monoclinic GeSi$_8$C$_3$ [Cm], +1% uniaxial strain along [001]; PBE; mean atomic volume: 16.4 Å^3/atom
trigonal Hg$_2$SeTe [P3m1], at 8 GPa; PBEsol; mean atomic volume: 28.0 Å^3/atom
tetragonal VTiCN [P4/mmm], -1% uniaxial strain along [001]; GFN1-xTB (tight binding); mean atomic volume: 8.7 Å^3/atom
tetragonal LiOH [P4/nmm]; PBE+D3(BJ); mean atomic volume: 8.4 Å^3/atom [experiment: volume = 9.08 Å³/atom (diffraction)]
FeGa3 [P42/mnm]; PET-OMAD-S+D3(BJ) (machine-learned potential); mean atomic volume: 14.9 Å^3/atom [experiment: volume = 16.12 Å³/atom (diffraction)]
HgInAlTe4 [I-4]; MACE-MPA-0 (machine-learned potential); mean atomic volume: 35.4 Å^3/atom
monoclinic InAl$_3$N$_4$ [Cm], -1.5% uniaxial strain along [010]; PBEsol; mean atomic volume: 11.5 Å^3/atom
SiC4 [R3m], +2% biaxial strain in the (0001) plane; GFN1-xTB (tight binding); mean atomic volume: 7.9 Å^3/atom
1T-SnSe$_2$; PBE+D3(BJ); mean atomic volume: 25.6 Å^3/atom [experiment: volume = 25.74 Å³/atom (diffraction)]
monoclinic Na$_2$Cu$_4$S$_3$ [C2/m]; r2SCAN; mean atomic volume: 16.3 Å^3/atom [experiment: volume = 16.50 Å³/atom (diffraction)]
hexagonal Sc$_3$GaN$_4$ [P6$_3$mc]; PET-OMAD-S (machine-learned potential); mean atomic volume: 12.6 Å^3/atom
monoclinic In$_2$Ga$_2$SbBi$_3$ [Pm], -2.4% biaxial strain in the (001) plane; PBEsol; mean atomic volume: 26.6 Å^3/atom
tetragonal MnSi$_2$ [I4/mcm]; PBEsol; mean atomic volume: 12.2 Å^3/atom
tetragonal perovskite SrSnO$_3$, +1.5% biaxial strain in the (100) plane; r2SCAN; mean atomic volume: 13.6 Å^3/atom [experiment: unstrained SrSnO3 (Pnma): volume = 13.07 Å³/atom (diffraction)]
orthorhombic NaLiMg$_2$F$_6$ [Amm2], +1% biaxial strain in the (100) plane; PBEsol; mean atomic volume: 10.6 Å^3/atom
rock-salt SrO, at 5 GPa; rigid-ion Morse (force field); mean atomic volume: 16.1 Å^3/atom [experiment: SrO (Fm-3m) at ambient pressure: volume = 17.18 Å³/atom (diffraction)]
monoclinic Sc$_2$InGaN$_4$ [P2/m]; SevenNet-l3i5 (machine-learned potential); mean atomic volume: 11.5 Å^3/atom
CdCu2O3 [P3m1]; PET-OMat-S (machine-learned potential); mean atomic volume: 13.2 Å^3/atom
tetragonal Ba$_2$PbSnO$_6$ [P4/mmm]; MACE-MPA-0 (machine-learned potential); mean atomic volume: 15.6 Å^3/atom
zinc-blende CdTe [F-43m]; PET-OMAD-S+D3(BJ) (machine-learned potential); mean atomic volume: 33.0 Å^3/atom [experiment: volume = 34.01 Å³/atom (diffraction)]
cubic FeCl$_3$ [Pm$\bar{3}$m], at 4 GPa; PBEsol; mean atomic volume: 24.0 Å^3/atom [experiment: FeCl3 (R-3) at ambient pressure: volume = 23.12 Å³/atom (diffraction)]
tetragonal PbCaTi$_2$O$_6$ [P4/mmm]; LDA; mean atomic volume: 11.4 Å^3/atom
hcp Cu [P63/mmc]; GFN1-xTB (tight binding); mean atomic volume: 14.0 Å^3/atom [experiment: Cu (Fm-3m): volume = 11.79 Å³/atom (293 K, diffraction)]
monoclinic Si$_3$C$_2$Ge [Cm]; PBEsol; mean atomic volume: 13.8 Å^3/atom
In4P3As [Cm]; rSCAN; mean atomic volume: 26.3 Å^3/atom
cubic perovskite KNiF$_3$ [Pm$\bar{3}$m]; SevenNet-l3i5 (machine-learned potential); mean atomic volume: 13.5 Å^3/atom
orthorhombic Eu$_4$GeSiS$_8$ [Pmc2$_1$]; PBE+U; mean atomic volume: 25.1 Å^3/atom
hexagonal PdCo$_3$ [P$\bar{6}$m2]; PBE; mean atomic volume: 12.2 Å^3/atom
tetragonal LiInSe$_2$ [P$\bar{4}$m2]; r2SCAN; mean atomic volume: 26.1 Å^3/atom
HfNbN2 [C2/m]; PET-MAD-S 1.6 (machine-learned potential); mean atomic volume: 11.2 Å^3/atom
orthorhombic InNiF$_4$ [Pbcn]; PBE+U; mean atomic volume: 14.4 Å^3/atom
monoclinic Ta$_2$Nb$_2$CrN$_5$ [C2/m]; SevenNet-l3i5 (machine-learned potential); mean atomic volume: 10.5 Å^3/atom